DFT results

formula	symmetry	case	theory	remark	calculated band gap [eV]	measured
CaI$_3$In	Cmcm	-	evGW@r2SCAN	-	4.9	-
As$_2$Be$_2$LiNa	P$\bar{3}$m1	-	HSE	-	2.1	-
Al$_5$AsInSb$_5$	P3m1	-	B1WC	-	1.3	-
Ge$_2$Ir$_3$PtSi$_2$	Amm2	-	r²SCAN	-	0.0	-
BaPbTe$_2$	R$\bar{3}$m	using the SrPbTe$_2$ cell parameters	GGA-PBEsol	-	1.6	-
CsI$_6$LaRb$_2$	R3	-	DD-PBE0+SOC	-	6.0	-
C$_2$Sc$_2$Y	P$\bar{3}$m1	-	HISS	-	0.0	-
AuBrCsRb	F$\bar{4}$3m	-	r2SCAN0	-	4.6	-
GaAl3N2As2	P3m1	-	optB88-vdW	-	0.0	-
Al$_3$AsGaSb$_3$	R3m	-	HSE	-	0.9	-
AuNiPtTa	I$\bar{4}$m2	-	HSE	-	0.0	-
CdZnSe2	Pmc21	-	DFT-LDA	-	0.9	CdZnSe2 (alloy, F-43m): band gap = 2.1 eV (experimental value quoted from Adachi's 2009 compilation)
AlInSe$_2$SrTe$_2$	Pnc2	-	TASK	-	1.9	-
RbNiH	Cmcm	-	DFT-LDA	-	0.0	-
AgMg$_4$Zr	P4/mmm	-	SCAN+rVV10	-	0.0	-
Li2SrS2	P-3m1	on the lattice of Li2SrSe2	r²SCAN	-	3.8	-
Sr2Cd4AlInSi2	C2	on the lattice of Sr2Zn4AlInSi2	HSE12	-	0.0	-
NaLiCdSnS3Se	P1	-	evGW0@r2SCAN	-	3.2	-
Ag$_4$Au$_2$NaRbS$_4$	C2/m	-	r2SCAN+D3(BJ)	-	1.9	-
HgSe$_4$SiTl$_2$	I$\bar{4}$2m	(100) biaxial strain, ε = -1.5%	MN12-SX	-	1.8	-
hexagonal La$_2$O$_3$	P$\bar{3}$m1	sheared by +1.8% between the [1$\bar{1}$00] and [0001] axes	sX-LDA	-	4.9	unstrained La2O3 (P-3m1): band gap = 5.7 eV
KNi$_2$Se$_2$	I4/mmm	P = 8 GPa	HSE	-	0.0	KNi2Se2 (I4/mmm) at ambient pressure: band gap = 0 eV (metallic, no gap)
Pd7Cu	Fm-3m	-	HSE	-	0.0	-
AgCNO	Cmcm	(100) biaxial strain, ε = -2%	HSE06+D3	doubtful: it relaxed to a cell whose proportions differ from the given one's by over 8%	3.6	unstrained AgCNO (Cmcm): optical gap = 4.0 eV (optical)